Computed values

AlNaS3Zn (No. 31)
functional: TASK
calculated E_gap: 4.01 eV

BPd3 (No. 62)
functional: r2SCAN
calculated E_gap: 0.00 eV
experiment: band gap 0 eV (metallic, no gap)

BN (boron nitride) (No. 194)
functional: an optimally tuned hybrid
calculated E_gap: 6.71 eV
experiment: band gap 6.0 eV (hexagonal)

Ca7Bi3O2 (Cmmm)
functional: rev-vdW-DF2
calculated E_gap: 0.00 eV

AgO (argentic oxide) (No. 15)
functional: PBEsol
calculated E_gap: 0.00 eV
experiment: AgO (P21/c): band gap 1.0 eV (lower end of a quoted experimental range)

Br2OTe (No. 44)
functional: HSE06+D3
calculated E_gap: 2.42 eV

Ba2Gd2O5 (No. 99)
functional: HSE06
calculated E_gap: 3.90 eV

Zn(N3)2 (zinc diazide) (No. 5)
functional: HSE06
calculated E_gap: 5.25 eV